Computed values

crystal, space group, system, functional, remark, atomic volume [Å³/atom], experiment
InFe₂GaO₆, "P3̄m1, No. 164", (101̄0) plane strained biaxially by -0.75%, PBE, -, 11.0, -
Mg4SSeTe2, Pm, at 1.5 GPa, MACE-MPA-0 (machine-learned potential), -, 28.6, -
Ga₂SeS, "P3m1, No. 156", -, PBE+D3(BJ), -, 23.1, -
W₂SSe₃, "P3m1, No. 156", -, PBE+D3(BJ), -, 19.2, -
B2 RuSi, -, -, PBE, -, 12.7, -
PbGe₂C, "P3m1, No. 156", at a pressure of 6 GPa, r2SCAN+rVV10, -, 18.0, -
B₃NP₂, "P3m1, No. 156", -, PBE, -, 9.9, -
hexagonal close-packed Ru, -, -, GFN1-xTB (tight binding), -, 14.1, volume 13.55 Å³/atom (diffraction)
Tl2MgZnH6, Fm-3m, -, PET-MAD-S 1.6 (machine-learned potential), -, 12.3, -
MnFeNi₆, "P4/mmm, No. 123", (110) plane strained biaxially by -2.4%, PBE, -, 10.9, -
Ge₅SiN₈, "Pm, No. 6", uniaxial [001] strain of +1%, PBE, -, 12.4, -
cristobalite-type AlPO4, I-4, -, LDA, -, 15.1, AlPO4 (P3121): volume 12.89 Å³/atom (diffraction)
GaAl₂, "I4/mmm, No. 139", uniaxial [100] strain of -0.8%, PBEsol, "doubtful: the k-mesh, or the interpolation on it, may be too coarse", 16.6, -
Cd₂Zn₃S₅, "R3m, No. 160", -, Stillinger-Weber (force field), -, 21.7, -
GeSi₅, "Imm2, No. 44", -, LDA, -, 20.2, -
wurtzite GeC, "P6₃mc, No. 186", -, PBE, -, 12.2, -